DFT results

formula; symmetry; case; measured; theory; remark; result
BiFeSrBaO₆; F-43m; at 8 GPa; -; optB86b-vdW; not the ground state; largest spin moment on one atom 2.364 μB
Tc₂Co₂O₇; I4₁/amd; -; -; DFT (r2SCAN); -; largest spin moment on one atom 2.690 μB
Mn₂LiNaF₇; Imm2; -; -; DFT (r2SCAN); -; largest spin moment on one atom 4.430 μB
MnGa2Se4; I-42m; -2.4% biaxial strain in the (001) plane; unstrained MnGa2Se4 (I-4): ordered moment 4.8 μB (for Mn, neutron powder diffraction at 4.2 and 3 K); DFT (PBE); -; "largest spin moment on one atom 4.065 μB; energy relative to the unstrained cell 7.272 meV/atom; mean in-plane stress, positive in tension -1.845 GPa"
BiNiRe; F-43m; -; -; DFT (PBEsol); doubtful; largest spin moment on one atom 1.966 μB
SnNi₂Co₃Sr; P6₃/mmc; -; -; DFT (PBE); -; largest spin moment on one atom 1.410 μB
cobalt metal; Fd-3m; -; Co (phase not stated): ordered moment 1.71 μB (for Co, net of 3d and 4s parts, neutron diffraction); DFT-LDA; -; largest spin moment on one atom 1.648 μB
Fe₃Li₃TeO₈; R-3m; -; -; r2SCAN+rVV10; -; largest spin moment on one atom 3.836 μB
filled skutterudite Fe₄LaAs₁₂; -; -; -; DFT (PBE); -; largest spin moment on one atom 0.170 μB
hexagonal lutetium manganite; P6₃cm; -; ordered moment 3.3 μB (for Mn, 10 K, neutron powder diffraction); DFT (r2SCAN); -; largest spin moment on one atom 3.680 μB
Sr2LaRuO6; R-3; +3% biaxial strain in the (11-20) plane; -; DFT (PBE); -; "largest spin moment on one atom 1.565 μB; energy relative to the unstrained cell 14.24 meV/atom; mean in-plane stress, positive in tension 4.846 GPa"
silver chromium diselenide; R3m; +1.5% biaxial strain in the (11-20) plane; unstrained AgCrSe2 (R3m): ordered moment 2.55 μB (for Cr, powder neutron diffraction); DFT (PBE); -; "largest spin moment on one atom 2.808 μB; energy relative to the unstrained cell 3.279 meV/atom; mean in-plane stress, positive in tension 1.730 GPa"
Mn₂SeTe; Cm; +2% biaxial strain in the (010) plane; -; HSEsol; -; largest spin moment on one atom 4.396 μB
mawbyite (H₂PbFe₂As₂O₁₀); -; spins ferromagnetic; -; DFT-LDA; -; largest spin moment on one atom 4.169 μB
Cr₂As₂O₇; C2/m; -; -; PBE+U; -; largest spin moment on one atom 3.750 μB
RuVCa₂O₆; P2₁/c; -; -; PBE+U; -; largest spin moment on one atom 1.360 μB
Fe₂PbF₈; I422; -; -; DFT (r2SCAN); -; largest spin moment on one atom 4.260 μB
VCoS₂Br₂; -; 2D sheet, +2.25% biaxial strain in its plane; -; DFT-LDA; -; "largest spin moment on one atom 1.504 μB; energy relative to the unstrained cell 6.489 meV/atom; mean in-plane stress, positive in tension 1.944 N/m"
FeSrOTe; Cmcm; -; -; HSEsol; -; largest spin moment on one atom 3.257 μB
Cu₉EuSi₄; I4/mcm; -; -; PBE+U; -; largest spin moment on one atom 6.700 μB
V₂ErGdO₈; I-4m2; +1.2% shear strain between [110] and [001]; -; DFT (PBE); -; "largest spin moment on one atom 6.822 μB; shear stress 0.466 GPa"
dichromium trisulfide; R-3; on the lattice of Cr2Se3; unstrained Cr2S3 (β, R-3): ordered moment 1.82 μB (for Cr, 4.2 K, Cr III site); DFT (PBEsol); -; largest spin moment on one atom 2.601 μB
Rb2Fe2P2O9; P-1; -; -; DFT (r2SCAN); -; largest spin moment on one atom 3.990 μB
SnCoAg₂O₄; C2/m; spins ferromagnetic; -; DFT (r2SCAN); -; largest spin moment on one atom 2.684 μB
vanadium(IV) sulfide; -; 2D sheet, +1.5% uniaxial strain along a shortest lattice vector, other dimensions held; -; DFT (PBE); -; "largest spin moment on one atom 0.947 μB; energy relative to the unstrained cell 1.971 meV/atom; uniaxial stress, positive in tension 1.462 N/m"
SnRu₃YSi; P-6m2; +3.6% biaxial strain in the (0001) plane; -; PBE+SOC; -; largest spin moment on one atom 0.000 μB
VNb₄N₅; I4/mmm; -; -; DFT (PBE); doubtful; largest spin moment on one atom 1.031 μB
RuZr₂Sr₃O₉; P4/mmm; -; -; hybrid DFT (HSE06); -; largest spin moment on one atom 1.659 μB
Ba5Fe2SbO10; I4/mmm; -; -; DFT (r2SCAN); -; largest spin moment on one atom 3.830 μB
NiO; R-3m; -; ordered moment 2 μB (rhombohedral, for Ni, neutron diffraction); PBE+U; -; largest spin moment on one atom 1.750 μB
G-phase Al₁₆Co₇Hf₆; -; -; -; DFT (PBE); -; largest spin moment on one atom 0.000 μB
V₂InTlO₈; P-1; -; -; DFT (r2SCAN); -; largest spin moment on one atom 0.000 μB